Simulation summary

LDA (VWN) predicts that S2 Zr1 (space group P4_2/nmc) (remark: doubtful: it includes the strain energy of another functional's geometry) has an energy difference ΔE with respect to the Fm-3m phase of -56.04 meV atom⁻¹.
PBEsol predicts that Cd1 La1 O4 Sc1 (space group I4mm) has a hole effective mass mh* harmonically averaged over directions of 1.140 m_0.
HSE06@PBE predicts that ordered Mg0.75Cd0.25O (space group Pm-3m) ((001) in-plane biaxial strain of -1%) has a calculated lowest direct bandgap of 4.842 eV.
revPBE+D3(BJ) predicts that Na3As-type Li3P ((0001) in-plane biaxial strain of +1%) has a cell volume per atom of 13.2 Å^3/atom. Experimentally, unstrained Li3P (P63/mmc) has a volume of 14.63 Å³/atom (167 K, diffraction).